Calculated properties

We ran HSEsol on ordered In0.25Ga0.75Te in P3m1, No. 156 (remark: doubtful: the step to a band edge, which was taken from another method's bands, may not hold here) and found that its computed bandgap energy is 0.7 eV.
When Mg2CdZnO4 in Cm, No. 8 is calculated with PBE+D3, the average electron effective mass is 0.21 m_e.
When Pb4SSeTe2 in R3m, No. 160 (+2% equibiaxial strain in (0001)) is calculated with DFT-LDA, the volume is 30 Å³ per atom.
We ran PBE+U on TiSiO4 in F-43m, No. 216 (initial space group F-43m) (remark: without LO-TO splitting) and found that its highest phonon wavenumber at q = 0 (without LO–TO splitting) is 1041 cm^-1.
When Mg3P2 in P-3m1 (-1% biaxial strain in the (0001) plane) is calculated with DFT (PBEsol), the a-axis length is 4.095 angstrom, the c-axis lattice parameter is 6.522 angstrom, the ρ_calc is 2.364 g/cm^3, the average nearest-neighbor distance is 2.562 angstrom, the minimum distance from P to its nearest neighbors is 2.501 angstrom and the distance from P to its farthest first-shell neighbor is 2.805 angstrom. Measurements on unstrained Mg3P2 (anti-Mn2O3 type, Ia-3) find a density of 2.06 g/cm³ (298 K).
We ran DFT (PBEsol) on K2TaCl6 in Fm-3m, No. 225 (under an applied pressure of 2 GPa) and found that its a-axis length is 9.492 angstrom, its ρ_calc is 3.665 g/cm^3, its average nearest-neighbor distance is 2.594 angstrom, its minimum distance from Ta to its nearest neighbors is 2.376 angstrom, its distance from Ta to its farthest first-shell neighbor is 2.376 angstrom and its volume strain ε_V is -8.620 %. In the lab, K2TaCl6 (Fm-3m) at ambient pressure shows a = 9.993 Å (293 K, diffraction). In the lab, K2TaCl6 (phase not stated) at ambient pressure shows a density of 3.017 g/cm³.
We ran DFT (PBEsol) on ordered Sn0.375Ge0.625 in Pm, No. 6 (+4.5% [100]/[010] shear strain) and found that its average nearest-neighbor distance is 2.559 angstrom, its minimum distance from Sn to its nearest neighbors is 2.602 angstrom and its distance from Sn to its farthest first-shell neighbor is 2.771 angstrom.
When an ultrathin sheet of ordered PbS0.5Se0.5 (ε_biax = +1% in plane) is calculated with vdW-DF-cx (remark: doubtful), the electron affinity is 3.1 eV.
When V3C2F in P-4m2, No. 115 (+2.4% equibiaxial strain in (001)) is calculated with PET-OMat-S (machine-learned potential), the volume is 11 Å³ per atom.
When Hf3N4 in I-43d is calculated with DFT (PBEsol), the volume is 15 Å³ per atom.
When orthorhombic La2TiO5 (uniaxial [100] strain of +0.8%) is calculated with r2SCAN meta-GGA, the computed bandgap energy is 3.8 eV.
We ran r²SCAN+D3(BJ) on AlB3N4 in Imm2, No. 44 (under an applied pressure of 3 GPa) and found that its a-axis length is 2.624 angstrom, its b-axis lattice constant is 12.01 angstrom, its c-axis lattice parameter is 4.684 angstrom, its ρ_calc is 2.598 g/cm^3, its average nearest-neighbor distance is 1.492 angstrom and its minimum distance from Al to its nearest neighbors is 1.651 angstrom.
When KAgF2 in P-3m1, No. 164 is calculated with PET-MAD-S 1.6 (machine-learned potential), the volume is 17 Å³ per atom.
When CdS in P63mc, No. 186 is calculated with revTPSS, the harmonic average of the effective mass of holes over crystal directions is 0.331 m_e. Measurements on CdS (wurtzite, P63mc) find a hole mass of 0.8 m_e.
We ran PET-MAD-S 1.6 (machine-learned potential) on GeSi2O6 in C2, No. 5 (+2% equibiaxial strain in (001)) and found that its volume is 13 Å³ per atom.
We ran rVV10 on InB2P3 in Fmm2 and found that its computed bandgap energy is 0.0 eV.